First-principles data

| Compound | Symmetry | System | Method | Average volume per atom [Å^3/atom] | expt. |
|---|---|---|---|---|---|
| La4In5S13 | Pbam | - | LDA | 22.6 | volume 23.38 Å³/atom (diffraction) |
| KLuO2 | P63/mmc | external pressure of 5 GPa | AM05 | 14.4 | - |
| CV2 | P-3m1 | +1% biaxial strain parallel to (11-20) | PBEsol | 10.7 | unstrained CV2 (Pbcn): volume 10.99 Å³/atom (diffraction) |
| Zr2CoPtCu2Ga2 | P-4m2 | - | PBEsol | 14.8 | - |
| Ir2PbGa2 | P63/mmc | - | HSE06 | 18.4 | - |
| Sc2Pd2Pb | P4/mbm | - | HSE06 | 19.5 | - |
| W3TaS2Se4Te2 | P3m1 | - | rev-vdW-DF2 | 21.3 | - |
| C12H4Br4O2 | P21/c | external pressure of 4 GPa | r2SCAN+D3(BJ) | 12.2 | C12H4Br4O2 (P21/c) at ambient pressure: volume 14.55 Å³/atom (100 K, diffraction) |
| Hf2TiFe4Ge4 | Immm | - | MACE-MPA-0 (machine-learned potential) | 14.7 | - |
| Mg2Hg2S3Te | Pmmm | - | PBEsol | 21.2 | - |
| Rb2Na3Br5 | C2/m | +1% uniaxial strain along [001] | PET-OMat-S+D3(BJ) (machine-learned potential) | 32.1 | - |
| KYS2 | R-3m | - | PBEsol | 25.0 | volume 25.54 Å³/atom (293 K, diffraction) |
| Al7As4Sb3 | R3 | - | HSE06 | 25.5 | - |
| C10H4N4S4 | P21/c | - | r2SCAN+rVV10 | 12.7 | volume 13.06 Å³/atom (291 K, diffraction) |
| WHfSiGe3 | C2 | - | PET-OMat-S (machine-learned potential) | 16.1 | - |
| Fe3As2O8 | P-1 | -1% biaxial strain parallel to (001) | r2SCAN | 12.4 | - |
| YRuH6 | C2/m | - | PBEsol | 7.6 | - |
| B2 TiRu | - | - | SCAN | 14.2 | volume 14.42 Å³/atom (diffraction) |
| Au8Ag3 | C2/m | - | HSE06 | 17.6 | - |
| Ag2HgSnSe2Te2 | C2 | - | LDA | 29.3 | - |
| La2NiGaO6 | C2/m | spins alternating (001) planes | PBEsol | 11.4 | - |
| ilmenite-type ZnSnO3 | R-3 | +0.5% uniaxial strain along [0001] | rigid-ion Morse (force field) | 11.3 | - |
| Ba2Pd4Sn3Bi | P-4m2 | - | LDA | 23.6 | - |
| RuAl2 | I4/mmm | +0.75% biaxial strain parallel to (100) | r2SCAN | 13.8 | - |
| Sc2S2Te | Immm | - | LDA | 23.3 | - |
| La3Tl | Pm-3m | - | PBEsol | 30.7 | volume 33.75 Å³/atom (diffraction) |
| Zr4Ti4CuAg3 | I4mm | - | rVV10 | 19.1 | - |
| Ba4Pt | Pm-3m | - | MACE-MPA-0 (machine-learned potential) | 53.0 | - |
| Au2In2S3Te | C2 | - | PBEsol | 25.2 | - |
| CS2 | Pnma | - | r2SCAN+D3(BJ)-ATM | 26.3 | - |
| Pb2Hg3S4Se | R3m | - | r2SCAN | 30.3 | - |
| Pd2Si | P-62m | +2% biaxial strain parallel to (10-10) | PET-OMAD-S (machine-learned potential) | 14.1 | unstrained Pd2Si (P-62m): volume 13.94 Å³/atom (diffraction) |